DFT results

Q: What does DFT-PBE give for the (11-20) surface of MgZnSSe [P3m1] (4.0 Å film)?
A: The electron affinity is 3.3 eV.

Q: What does optB86b-vdW give for In2GaN3 [Cmc21] (remark: doubtful: it includes the strain energy of another functional's geometry)?
A: The energy of formation is -0.2 eV/atom.

Q: What does optB88-vdW give for C49 TiSi₂ [#63]?
A: The density of states within about 0.2 eV of the Fermi level is 0.262 states/eV per atom.

Task: estimate the DFT-PBE result for MgCd₂ZnTe₄ [#8].
Answer: mean electron mass 0.09 m_e

Task: estimate the DFT-PBE result for ε-Ag₃Sn.
Answer: lattice constant a 4.889 Å, lattice constant b 6.090 Å, lattice constant c 5.219 Å, density 9.454 g/cm³, mean distance to the nearest neighbour 2.980 Å and shortest distance between two atoms 2.973 Å
Experiment gives Ag3Sn (Pmmn) a = 4.78, b = 5.968, c = 5.184 Å (diffraction, on the paper's own axes) and a density of 9.83 g/cm³ (aged filings).

Q: What does DFT (LDA) give for a nanosheet of Bi₃SbSe₃Te₃ [#6] (1-layer)?
A: The hole mass (harmonic mean over directions) is 0.478 m_e.

Task: estimate the DFT-PBE result for a (110)-oriented surface of ScTaFe [#69] (6.8 Å thick film) (remark: doubtful).
Answer: density of states within about 0.2 eV of the Fermi level 1.325 states/eV per atom

Q: What does HSE06@PBE give for Ca₄SeS₃O₁₂ [#6]?
A: The computed band gap is 5.5 eV.

Q: What does DFT-PBE give for a neutral W interstitial in NbWS3Se [P3m1] (24-atom cell)?
A: The density of states within about 0.4 eV of the Fermi level is 0.335 states/eV per atom.

Task: estimate the rev-vdW-DF2 result for W₂MoS₆ [#8].
Answer: computed band gap 0.8 eV

Task: estimate the PBE+D3(BJ) result for a nanosheet of Pt₃SSe₅ [#146] (1-layer) (remark: doubtful).
Answer: electron affinity 4.4 eV

Q: What does rev-vdW-DF2 give for Sn₂Ge₂Se₃Te [#6]?
A: The energy of formation is -0.3 eV/atom.